First-principles data

[r2SCAN] orthorhombic CuMoO4 (Cmcm, #63), +0.8% strain applied along the [100] axis: volume = 12.8 Å³/atom; vs experiment: unstrained CuMoO4 (P-1): volume 12.68 Å³/atom (diffraction)
[r2SCAN] monoclinic BaSrGa2F10 (C2, #5): volume = 16.5 Å³/atom